First-principles data

trigonal silver aluminum selenide (P3m1), -0.5% equibiaxial strain in (0001) by r2SCAN -> calculated smallest direct gap 1.558 eV; vs expt.: unstrained AgAlSe2 (I-42d): band gap 2.55 eV
Ta8Au (I4/mmm) by optPBE-vdW -> calculated band gap 0.00 eV
YZn3Sb3 (P63/mmc) by HSE06 -> calculated band gap 0.36 eV
trigonal Co2Sn3 (P-3m1) by LDA -> lowest optical phonon at the zone centre (negative if imaginary) 102.0 cm⁻¹
trigonal Mg3Mn2HgTe6 (P3m1) by HSE06 (remark: not the ground state; without LO-TO splitting) -> top optical phonon 276 cm-1
AcLaTl2Se2S2 (P2/m) by HSE12s (remark: doubtful) -> mean electron mass 0.96 m_e
monoclinic TaPt5 (C2/m), -1.5% equibiaxial strain in (001) by r2SCAN -> calculated band gap 0.00 eV
tetragonal NbWRu6Si4 (I4/mmm), uniaxial [001] strain of +1%, laterally clamped by HSE06 -> calculated band gap 0.00 eV